Simulation summary

titanium orthosilicate (space group Cmmm), -1.5% [100] uniaxial strain / DFT (PBE) / atomic volume: 9 Å³/atom
ZnHgSeTe (space group Pmm2), (100)-plane biaxial strain: +1% / DFT (PBE) / longest Se–X distance (X = first-shell neighbor): 2.742 Å / strain along the (100) plane normal: -0.806 %
NiCuSi4 (space group P4/mmm), at 6 GPa / revPBE (remark: doubtful) / N(E) within ~0.2 eV of EF: 0.342 states/eV per atom
manganese monoselenide (space group R-3m), external pressure of 6 GPa / PET-OMat-S (machine-learned potential) / atomic volume: 18 Å³/atom; vs experiment: MnSe (P63mc) at ambient pressure: volume 24.70 Å³/atom (diffraction)
Fe2CoNiB2 (space group Fmm2), (001)-plane biaxial strain: +2.25% / revPBE / total magnetic moment per atom: 0.8 μ_B/atom
PdAuSn8 (space group C222), at 8 GPa / DFT (PBE) / longest Au–X distance (X = first-shell neighbor): 2.867 Å / change in cell volume: -10.47 %
Ta3Ga2 (space group P4/mbm), (110)-plane biaxial strain: +2% / r2SCAN meta-GGA / calculated band-gap energy: 0.0 eV
VTaSi4 (space group Amm2) / PET-OMAD-S (machine-learned potential) / bulk modulus K: 162 GPa
WRuIrCo (space group Pmmm), uniaxially strained by +1.5% along [100], zero transverse strain / r2SCAN meta-GGA / N(E) within ~0.2 eV of EF: 0.497 states/eV per atom / mean magnitude of the group velocity on the Fermi surface: 4.891 10⁵ m/s
trigonal Se (space group P3121) / r2SCAN+D3(BJ) / total-energy difference E − E_P21/c: -18.34 meV atom⁻¹
Ge4SSe3 (space group Pm), +1% [100] uniaxial strain / r2SCAN+rVV10 / longest Ge–X distance (X = first-shell neighbor): 2.571 Å / ⟨ε⊥⟩: -0.249 %
Sr2ZrSnO6 (space group P4/mcc) / LAK / calculated band-gap energy: 4.4 eV